{"compound": "Co2ClI5", "space_group": "No. 38", "system": "using the V2ClI5 cell parameters", "method": "HSE06", "theoretical band gap Eg [eV]": 1.47}
{"compound": "TiCaSeO6", "space_group": "No. 163", "method": "LAK", "remark": "doubtful: it includes the strain energy of another functional's geometry", "relative energy E_rel (reference: P312 ordering) [meV atom⁻¹]": -3.954}
{"compound": "VTaS4", "space_group": "No. 12", "method": "rVV10", "calculated density [g/cm^3]": 5.251, "mean nearest-neighbour (NN) spacing [angstrom]": 2.430, "a [angstrom]": 24.73, "lattice parameter b [angstrom]": 3.312, "lattice parameter c [angstrom]": 5.717, "conventional unit-cell parameter β [deg]": 103.4}
{"compound": "SnTiTe4", "space_group": "No. 36", "method": "rev-vdW-DF2", "atomic volume [Å^3/atom]": 29.9}
{"compound": "NbInF3", "space_group": "Pm-3m", "method": "LDA", "atomic volume [Å^3/atom]": 14.8}
{"compound": "VTi2HfN4", "space_group": "No. 8", "system": "using the HfZr2VN4 cell parameters", "method": "r²SCAN", "DOS near EF (about ±0.4 eV) [states/eV per atom]": 0.393, "largest on-site spin moment [Bohr magnetons]": 2.029}
{"compound": "Sc4SrBaO8", "space_group": "No. 162", "method": "GGA-PBEsol", "isotropic shear modulus μ (Hill approximation) [GPa]": 11.70, "VRH Young's modulus [GPa]": 33.57, "elastic stiffness c11 [GPa]": 113.6, "elastic stiffness c12 [GPa]": 110.7, "elastic stiffness c13 [GPa]": 55.56}
{"compound": "B5P3As2", "space_group": "C2", "method": "r²SCAN", "B-site bond length averaged over the 4 nearest neighbours [angstrom]": 2.006}
{"compound": "Co8InSiAl6", "space_group": "No. 69", "system": "moments aligned ferromagnetically", "method": "r²SCAN", "DOS near EF (about ±0.4 eV) [states/eV per atom]": 0.418, "spin polarization around the Fermi energy [%]": 42.40, "largest on-site spin moment [Bohr magnetons]": 0.553}
{"compound": "Al5SiS4", "space_group": "No. 87", "method": "GGA-PBEsol", "atomic volume [Å^3/atom]": 16.8}
{"compound": "NbZr2HfSe8", "space_group": "No. 139", "method": "mBEEF", "theoretical band gap Eg [eV]": 0.00}
{"compound": "MoV2Ge2", "space_group": "No. 127", "method": "GGA-PBEsol", "atomic volume [Å^3/atom]": 14.1}
{"compound": "CsUCuSe3", "space_group": "Cmcm", "system": "+0.5% biaxial strain in the (100) plane", "method": "GGA-PBEsol", "total magnetic moment per atom [μB/atom]": 0.33}
{"compound": "CdCu2SiTe4", "space_group": "No. 39", "method": "HSE06", "E_f [eV atom⁻¹]": -0.29}
{"compound": "chalcopyrite zinc tin arsenide", "space_group": "No. 122", "system": "ε_biax = +1.5% in the (001) plane", "method": "LDA", "energy relative to the unstrained structure [meV atom⁻¹]": 2.997, "average in-plane stress (tensile positive) [GPa]": 1.316}
{"compound": "D019 Ir3Mo", "system": "ε_biax = -0.5% in the (0001) plane", "method": "GGA-PBEsol", "energy relative to the unstrained structure [meV atom⁻¹]": 1.760, "average in-plane stress (tensile positive) [GPa]": -3.861}
{"compound": "Sn2Al4NiY", "space_group": "No. 166", "method": "GGA-PBEsol", "lowest zone-center optical phonon frequency (negative if imaginary) [1/cm]": 72.11}
{"compound": "In2AuAg7Sb", "space_group": "No. 8", "method": "r2SCAN+SOC", "remark": "doubtful: it includes the strain energy of another functional's geometry", "E_f [eV atom⁻¹]": -0.02}
{"compound": "Al4SiC4", "space_group": "No. 186", "method": "GGA-PBEsol", "atomic volume [Å^3/atom]": 11.3, "observed": "volume 11.20 Å³/atom (298 K, diffraction)"}
{"compound": "V2ZnMg3O8", "space_group": "No. 166", "method": "PBE0", "largest on-site spin moment [Bohr magnetons]": 1.088}
{"compound": "Al8Cu4Eu", "space_group": "No. 139", "method": "PBE+U", "theoretical band gap on the k-point mesh, which may exceed the true gap (0 if below 0.1 eV) [eV]": 0.00}
{"compound": "Ni3Hf3Ge2Si", "space_group": "No. 189", "system": "(10-10) biaxial strain, ε∥ = +3.6%, ε⊥ = 0", "method": "r²SCAN", "DOS near EF (about ±0.2 eV) [states/eV per atom]": 0.476, "average in-plane stress (tensile positive) [GPa]": 12.05}
{"compound": "In4N2PSb", "space_group": "No. 8", "method": "r2SCAN+rVV10", "calculated density [g/cm^3]": 5.942, "mean nearest-neighbour (NN) spacing [angstrom]": 2.130, "a [angstrom]": 13.07, "lattice parameter b [angstrom]": 3.827, "lattice parameter c [angstrom]": 7.226, "conventional unit-cell parameter β [deg]": 98.34}
{"compound": "As4Se2S3", "space_group": "No. 15", "system": "uniaxial [100] strain of -1.2%", "method": "r2SCAN+D3(BJ)", "remark": "doubtful", "Im(ñ) at 589 nm": 0.913}
{"compound": "chalcopyrite CuInS2", "space_group": "I-42d", "method": "vdW-DF", "E_f [eV atom⁻¹]": -0.61, "observed": "formation enthalpy -221.7 kJ/mol"}
{"compound": "C20H10N2", "space_group": "No. 2", "system": "at 2 gigapascals", "method": "rVV10", "lowest zone-center optical phonon frequency (negative if imaginary) [1/cm]": 53.21}
{"compound": "Sn2SrBa2O7", "space_group": "No. 139", "system": "at 10 gigapascals", "method": "r²SCAN", "average electron effective mass [m0]": 0.39}
{"compound": "GaCo4Fe8Ge3", "space_group": "No. 215", "method": "GGA-PBEsol", "elastic stiffness c44 [GPa]": 142.7, "largest on-site spin moment [Bohr magnetons]": 2.666, "Poisson's ratio (Hill)": 0.340, "speed of sound (longitudinal, polycrystalline) [km/s]": 6.028, "vt (polycrystal) [km/s]": 2.967, "ΘD (elastic) [K]": 443.9}
{"compound": "BaB2O3F2", "space_group": "No. 157", "method": "HSE06", "theoretical band gap Eg [eV]": 9.24}
{"compound": "PbGe3C2", "space_group": "No. 156", "system": "ε_biax = -2.25% in the (11-20) plane", "method": "r²SCAN", "theoretical band gap Eg [eV]": 0.00}
{"compound": "MgTaCu4", "space_group": "F-43m", "system": "-0.75% biaxial strain in the (001) plane", "method": "optB88-vdW", "DOS near EF (about ±0.2 eV) [states/eV per atom]": 0.716}
{"compound": "GeAs4STe6", "space_group": "P-3m1", "system": "+0.5% biaxial strain in the (0001) plane", "method": "r2SCAN+rVV10", "a [angstrom]": 4.033, "lattice parameter c [angstrom]": 22.93, "calculated density [g/cm^3]": 6.016, "mean nearest-neighbour (NN) spacing [angstrom]": 2.831, "distance from tellurium to the closest atom in its first coordination shell [angstrom]": 2.815, "longest center-to-vertex distance in the Te coordination polyhedron [angstrom]": 2.993}